First-principles data

Mg3Zn3S2Se4 (P3m1), at 1 GPa by HSE06 -> atomic volume 23 Å³/atom
N (P4₂/mnm, tetragonal), at 4 GPa by r²SCAN+D3(BJ) -> atomic volume 14 Å³/atom
hexagonal FeGe by BEEF-vdW -> atomic volume 15 Å³/atom; vs lab value: FeGe (P213): volume 12.89 Å³/atom (diffraction)
MoW₂ (Cmcm, orthorhombic), +0.8% biaxial strain in the (001) plane by CHGNet 0.3.0 (machine-learned potential) -> atomic volume 16 Å³/atom
ZnCdS₂ (P3m1, trigonal), -2% biaxial strain in the (0001) plane by LDA -> atomic volume 21 Å³/atom
ZnGeP2 (Aem2) by PET-OMat-S (machine-learned potential) -> atomic volume 21 Å³/atom; vs lab value: ZnGeP2 (I-42d): volume 20.05 Å³/atom (diffraction)
massicot (PbO), -1.6% uniaxial strain along [001] by r²SCAN+D3(BJ) -> atomic volume 19 Å³/atom; vs lab value: unstrained PbO (Pbcm): volume 19.22 Å³/atom (diffraction)
Au₅Mg (P6̄2m, hexagonal) by r²SCAN (remark: doubtful) -> atomic volume 17 Å³/atom
AlW₄Ti₅ (P4/mmm, tetragonal) by PET-OMAD-S (machine-learned potential) -> atomic volume 16 Å³/atom
L12 Co₃Ti, -1.5% uniaxial strain along [111] by EAM (force field) -> atomic volume 13 Å³/atom; vs lab value: unstrained Co3Ti (Pm-3m): volume 11.80 Å³/atom (diffraction)
RbUF6 (R-3) by HSE06 -> atomic volume 19 Å³/atom
α-PtTi by PBEsol -> atomic volume 15 Å³/atom; vs lab value: PtTi (Pm-3m): volume 16.26 Å³/atom (diffraction)
Pb₄Na₂Rb₂SbAs₃ (Cm, monoclinic), +1% biaxial strain in the (001) plane by SevenNet-l3i5 (machine-learned potential) -> atomic volume 35 Å³/atom
Cu₄TiMg (F4̄3m, cubic) by MS0 -> atomic volume 13 Å³/atom
NiRuCo₄ (P6̄m2, hexagonal) by r²SCAN+rVV10 -> atomic volume 11 Å³/atom
Cu₂Y₂Li (P4/mbm, tetragonal), at 4 GPa by PBEsol -> atomic volume 19 Å³/atom
WPbCu₆Se₈ (F4̄3m, cubic) by PET-OMAD-S (machine-learned potential) -> atomic volume 22 Å³/atom
NiPt₆Ru (P4/mmm, tetragonal) by HSE06 (remark: doubtful) -> atomic volume 15 Å³/atom
Ti₃C₂Si MAX phase, at 1.5 GPa by r²SCAN+rVV10 -> atomic volume 12 Å³/atom; vs lab value: Ti3C2Si (P63/mmc) at ambient pressure: volume 11.96 Å³/atom (diffraction)
Hf₃BN₂ (Immm, orthorhombic) by r²SCAN -> atomic volume 12 Å³/atom
AlGa₃As₃Sb (R3m, rhombohedral) by PET-OMat-S+D3(BJ) (machine-learned potential) -> atomic volume 24 Å³/atom
In₂AuAg₃MgCa (R3̄m, rhombohedral) by PBEsol -> atomic volume 20 Å³/atom
Hf₂Ge (I4/mcm, tetragonal), +3% uniaxial strain along [110] by r²SCAN -> atomic volume 19 Å³/atom
AgBC₄N₄ (P4̄3m, cubic) by HSE06 -> atomic volume 19 Å³/atom
ZnSnMg₂O₄ (P2/m, monoclinic), at 16 GPa by r²SCAN -> atomic volume 10 Å³/atom
Ga₄InCu₂ (C2/m, monoclinic), -3% biaxial strain in the (100) plane by SOGGA -> atomic volume 16 Å³/atom
RuAlTi (Pmma, orthorhombic) by r²SCAN+D3(BJ)-ATM -> atomic volume 15 Å³/atom
WZn₂O₄ (C2/c, monoclinic) by MACE-MPA-0 (machine-learned potential) -> atomic volume 14 Å³/atom
C₂H₂N₆O₄ (P2₁/c, monoclinic) by HSE06+D3(BJ) -> atomic volume 11 Å³/atom; vs lab value: volume 11.47 Å³/atom (293 K, diffraction)
In₂Ru₈NbSc₅ (P2/m, monoclinic) by HSE06 -> atomic volume 16 Å³/atom
Sn₃Au₃CuAg (P3m1, trigonal) by PET-OMat-S (machine-learned potential) -> atomic volume 22 Å³/atom
TaNbW2 (Pmmm), +3% biaxial strain in the (001) plane by SG4 -> atomic volume 17 Å³/atom